Calculated properties

Formula & Symmetry & Method & Volume [Å³ per atom] & experiment \\
\hline
Ag$_2$MoO$_4$ & No. 227 & r2SCAN+U & 14.4 & volume 14.45 Å³/atom (298 K, diffraction) \\
Ti6Al2Sn2N3 & R-3m & r²SCAN & 14.4 & - \\
NdSbO4 & C2/c & r²SCAN & 13.4 & - \\
Zr$_4$SnB$_2$N$_2$ & No. 186 & GGA-PBEsol & 13.4 & - \\
Ba$_2$NiNbO$_6$ & No. 166 & r2SCAN+U & 13.2 & - \\
LaPtGa & Pnma & r2SCAN+rVV10 & 21.3 & - \\
Mg2Ti3N2 & P63/mmc & r²SCAN & 14.1 & - \\
CdAl$_2$S$_4$ & No. 62 & r²SCAN & 20.2 & CdAl2S4 (I-4): volume 22.82 Å³/atom (diffraction) \\
Hf$_5$Ru$_8$Pt$_{15}$B$_4$ & No. 187 & r²SCAN & 14.3 & - \\
KSi18As6 & P-31m & r²SCAN & 24.0 & - \\
2H-LiTaS$_2$ & No. 194 & r2SCAN+rVV10 & 15.6 & - \\
Fe$_2$SbTe$_3$ & No. 4 & r²SCAN & 23.7 & - \\
CaGe$_2$S$_5$ & No. 64 & r²SCAN & 25.9 & - \\
NaScTe & No. 139 & GGA-PBEsol & 26.3 & - \\
V$_2$O$_5$ & No. 85 & r2SCAN+U+rVV10 & 12.1 & V2O5 (Pmmn): volume 12.91 Å³/atom (diffraction) \\
BaCa$_2$Ru$_2$O$_7$ & No. 36 & r²SCAN & 12.8 & - \\
Na2Si2O5 & P21/c & r²SCAN & 13.5 & volume 13.64 Å³/atom (diffraction) \\
Cs2Ir8BeAl5Ge2 & I4/mmm & r2SCAN+rVV10 & 17.5 & - \\
zircon-type NbBO$_4$ & - & r2SCAN+rVV10 & 8.8 & volume 8.81 Å³/atom (diffraction) \\
Na$_4$Mg$_4$RuBi$_3$ & No. 2 & r²SCAN & 27.3 & - \\
FeNi$_4$Cd & No. 216 & r²SCAN & 12.4 & - \\
Hf$_2$B$_2$O$_7$ & No. 11 & HSE06 & 9.8 & - \\
Ac3MgIr & Cmcm & GGA-PBEsol & 35.9 & - \\
Sr$_2$SnO$_4$ & No. 55 & HSE06 & 14.7 & - \\